First-principles data

ScInSe3 (space group R3m, No. 160), lattice parameters set to YInSe3 values
functional: r2SCAN+D3(BJ)
elastic stiffness constant C33: 21.76 GPa
elastic stiffness constant C44: 9.42 GPa
ν (Hill average): 0.199

CsAgF6 (space group R-3, No. 148)
functional: HSE06
volume per atom: 19.2 Å^3/atom

chalcopyrite AgGaSe2 (space group I-42d)
functional: HSE06
calculated Eg (direct): 1.419 eV
measured: band gap 1.83 eV (direct)

BGa2Sb3As6 (space group P3m1, No. 156)
functional: rev-vdW-DF2
density of electronic states g(E) within roughly 0.4 eV on either side of the Fermi level: 0.301 states/eV per atom

HgTlAsSe (space group R3m, No. 160)
functional: PET-OMAD-S (machine-learned potential)
formation energy: -0.04 eV/atom

B19 WIr (space group Pmma, No. 51)
functional: PET-OMat-S (machine-learned potential)
volume per atom: 15.2 Å^3/atom
measured: volume 14.78 Å³/atom (diffraction)

Mn2Co4SiGe (space group P4/mmm, No. 123), -1% biaxial strain parallel to (001)
functional: PBEsol
total magnetic moment per atom: 1.25 Bohr magnetons per atom

Hg4Se3S (space group P-1, No. 2)
functional: HSE12
calculated band gap Eg: 2.22 eV